First-principles data

HfSeBr2 [R3m]; DFT-LDA (remark: doubtful: it relaxed to a cell whose proportions differ from the given one's by over 8%; without LO-TO splitting); top zone-centre optical mode: 298 cm^-1
Bi2SbTe3 [P-3m1], -1.5% strain applied along the [0001] axis; PET-OMat-S+D3(BJ) (machine-learned potential); volume: 33 Å3/atom
TiWGe [P4/nmm]; GGA-PBEsol; volume: 16 Å3/atom
ordered Hg0.5Zn0.5Se0.5Te0.5 [R3m]; Stillinger-Weber (force field); elastic stiffness constant C44: 20.18 GPa; Poisson's ratio (Hill): 0.328; longitudinal sound speed in the polycrystalline material: 3.413 km s⁻¹; shear sound speed (polycrystalline): 1.726 km s⁻¹; θD from elastic constants: 189.2 K
Sc4Sb2PS [P4/mmm]; mBEEF; ΔHf: -1.3 eV atom⁻¹
C4N5Se3 [P-1], under an applied pressure of 4.5 GPa; TM; density of states within about 0.4 eV of the Fermi energy: 0.155 states/eV per atom
C34H30N4S2 [P-1], under an applied pressure of 2 GPa; r2SCAN+D3(BJ); longest H bond length in the first coordination shell: 1.095 Å; dilatation ΔV/V: -11.24 %
TaW6Co [P4/mmm]; SevenNet-0 (machine-learned potential); bulk modulus: 285 GPa
MnNiP [P4/nmm]; MACE-MPA-0 (machine-learned potential); bulk modulus: 134 GPa
BaCd2Al [Cmcm]; BEEF-vdW; ΔHf: -0.2 eV atom⁻¹
C7H6P2 [P21]; r2SCAN+D3(BJ); calculated energy band gap: 2.3 eV
C4H6N2S2Sn [Pmmn]; revM11; calculated energy band gap: 10.4 eV
Cs2MnF5 [P4/mmm], +1.5% biaxial strain parallel to (001); r²SCAN (remark: not the ground state); total magnetic moment per atom: 0.5 μB per atom
POCl3 [Pmn21], under an applied pressure of 4.5 GPa; HSE06+D3; calculated energy band gap: 6.4 eV
Ba2Al2O5 [P4/mmm], at 5 GPa; PBE0; calculated lowest direct band-gap energy E_dir: 3.386 eV
C18H14N2O2S2 [P21/c]; rVV10; ΔHf: -0.1 eV atom⁻¹
La2AuZnSi2 [P-6m2]; r²SCAN; density of states within about 0.2 eV of the Fermi energy: 0.749 states/eV per atom
ScCu7O12 [Im-3]; r²SCAN; ΔHf: -1.0 eV atom⁻¹
Cs2FeBrF6 [I4/mmm], alternating spin-up and spin-down (101) planes; N12-SX; calculated energy band gap: 3.1 eV
C6H8In2O4 [P-1]; rVV10 (remark: doubtful); directionally averaged hole effective mass (harmonic mean): 1.553 m_0
Ti3CoPd2Ge3 [Amm2], -0.5% biaxial strain parallel to (001); PET-OMat-S (machine-learned potential); volume: 15 Å3/atom
Ru2CuNiAl4 [P4mm]; GGA-PBEsol; bulk modulus: 179 GPa
ZnPb4SeTe4 [Imm2]; GGA-PBEsol (remark: doubtful: the gap is so narrow that the bands may be inverted); average electron effective mass: 0.54 m_0
YScAlIn3Te6 [C2], 53% unlike-species pairs, C2 ordering; PET-OMat-S (machine-learned potential); volume: 31 Å3/atom
PtFe2CoNi [P4mm]; PET-OMat-S (machine-learned potential); lowest Γ-point phonon frequency excluding acoustic modes (imaginary reported as negative): 56.00 cm^-1
Te [P3121]; MS2; calculated energy band gap: 0.6 eV [observed: band gap 0.33 eV]
rutile SnO2 [P42/mnm], +0.8% uniaxial strain along [110]; r²SCAN; strain energy per atom: 0.856 meV atom⁻¹; uniaxial stress (tension positive): 2.820 GPa
Ni3PtCu3 [R3m]; PBEsol+DMFT; largest persistent d-electron local moment in the paramagnet: 0.412 Bohr magnetons; maximum short-time (τ = 0) d-shell moment: 1.037 Bohr magnetons; quasiparticle mass renormalisation: 2.188
Ba2Sc3GaO8 [P3]; LDA+U; calculated energy band gap: 3.3 eV
Ni2CuSn [Pmmn]; revTPSS (remark: doubtful: it includes the strain energy of another functional's geometry); ΔHf: -0.2 eV atom⁻¹
SnSSe [Ima2]; MGGAC (remark: doubtful); directionally averaged hole effective mass (harmonic mean): 0.858 m_0
ordered Hg0.5Zn0.5Se [Cm], -1.5% strain applied along the [11-20] axis; HSE; calculated lowest direct band-gap energy E_dir: 0.701 eV; strain energy per atom: 0.816 meV atom⁻¹; uniaxial stress (tension positive): -0.843 GPa